Calculations on B2 TlBr with DFT-HSE06 yield a theoretical E_gap of 2.67 eV. Experiment gives it a band gap of 2.68 eV (CsCl type). With PET-OMat (a learned potential that was trained on PBE), at its own relaxed structure and not DFT's, we obtain for alpha-NbO2 (I41/a) a cell volume per atom of 12.3 Å³/atom. As measured, it has a volume of 11.69 Å³/atom (diffraction). Calculations on Bi2O2Se (I4/mmm) with DFT-HSE06 yield a theoretical direct gap E_g^dir of 2.18 eV. With PET-OMATPES (a learned potential that was trained on r2SCAN), at its own relaxed structure and not DFT's, we obtain for rutile PbO2 a cell volume per atom of 14.2 Å³/atom. In the lab, it shows a volume of 13.88 Å³/atom (diffraction). With OFR2, we obtain for Fe2As (No. 129) a Fe spin magnetic moment m_s of 2.59 μ_B. When Fe2As (P4/nmm) is measured, the ordered moment is 2.05 μB (Cu2Sb type, for Fe, site M(II)). With DFT (LDA), we obtain for CsCl-type CsBr (Pm-3m) a zone-center TO phonon frequency of 81.6 1/cm. As measured, CsBr (Pm-3m) has a zone-centre TO phonon of 73 cm⁻¹ (CsCl type, infrared reflectivity oscillator fit). With r2SCANh, we obtain for cubic SiAs2 a theoretical E_gap of 0.00 eV. Calculations on MnPSe3 (No. 148) with revPBE+D3 (remark: D3 may have made this false) yield a lattice parameter along the a axis of 6.243 Å and a cell length c of 18.887 Å. Experimentally, it has a = 6.387, c = 19.996 Å (rhombohedral layered van der Waals, hexagonal setting, diffraction). With MS2, we obtain for portlandite (CaO2H2) a formation enthalpy of -1.89 eV atom⁻¹. Experimentally, it has a formation enthalpy of -235.8 kcal/mol (portlandite, 298 K). Calculations on GaNdO3 (No. 62) with r2SCAN+D4 yield a longitudinal elastic wave velocity of 6.43 km s⁻¹, a shear wave velocity of 3.48 km s⁻¹ and a characteristic Debye temperature Θ of 511 K. In experiments on it, the Debye temperature is 514.2 K (77 K, from elastic constants, ultrasonic elastic constants). With r2SCAN0, we obtain for spinel CdEr2S4 (using the r²SCAN-relaxed structure) (remark: 4f levels left out) a theoretical E_gap of 3.07 eV. In experiments on it, the band gap is 1.8 eV (spinel). With PBE+D3, we obtain for FeGe2 (No. 140) a lattice parameter along the a axis of 5.840 Å and a cell length c of 4.885 Å. As measured, it has a = 5.899, c = 4.991 Å (Fe2B type). With BEEF-vdW, we obtain for inverse spinel Fe2MgO4 (No. 74) a net magnetization of 0.00 Bohr magnetons per atom. Experiment gives Fe2MgO4 (spinel, Fd-3m) a saturation moment per atom of 0.157 μB (extrapolated to 0 K). With PBE+D3, we obtain for C40 VSi2 (P6422) a lattice parameter along the a axis of 4.498 Å and a cell length c of 6.292 Å. In experiments on it, a = 4.562 Å (hexagonal). Calculations on Al2SrO4 (No. 4) (using the r²SCAN-relaxed structure) with QSGW yield a theoretical E_gap of 9.01 eV. In the lab, Al2SrO4 (P21) shows a band gap of 6.5 eV. Calculations on Nb3Br8 (No. 166) with optB88-vdW yield a net magnetization of 0.00 Bohr magnetons per atom. With OFR2, we obtain for wurtzite-derived BeSiN2 a cell volume per atom of 8.4 Å³/atom. Experiment gives BeSiN2 (Pna21) a volume of 8.36 Å³/atom (diffraction). Calculations on CrF3 (R-3c) with vdW-DF3-opt2 yield a Cr spin magnetic moment m_s of 2.31 μ_B. In experiments on CrF3 (R-3c), the ordered moment is 3 μB (rhombohedral VF3 type, for Cr, neutron diffraction). With DFT-r2SCAN, we obtain for cubic Laves phase Rh2La an atomisation energy per atom of 5.66 eV atom⁻¹. With PBE0, we obtain for goslarite (ZnSO4·7H2O) a theoretical direct gap E_g^dir of 7.49 eV. With revPBE+D3, we obtain for ferrite (Fe) a net magnetization of 2.14 Bohr magnetons per atom. In the lab, it shows a saturation moment per atom of 2.21 μB (α, bcc). With BEEF-vdW, we obtain for Ni5Pr (No. 191) a lattice parameter along the a axis of 5.021 Å and a cell length c of 4.005 Å. Experiment gives it a = 4.968, c = 3.973 Å (D2d). Calculations on B3 MgS with PBE0 yield a formation enthalpy of -1.58 eV atom⁻¹. As measured, MgS (rock-salt, Fm-3m) has a formation enthalpy of -351 kJ/mol (298 K). Calculations on orthorhombic FeSi2 with DFT-r2SCAN yield a longitudinal elastic wave velocity of 8.81 km s⁻¹, a shear wave velocity of 5.39 km s⁻¹ and a characteristic Debye temperature Θ of 769 K. When it is measured, the Debye temperature is 618 K (beta, from Mössbauer f-factor, 300-850 K, Mössbauer spectroscopy).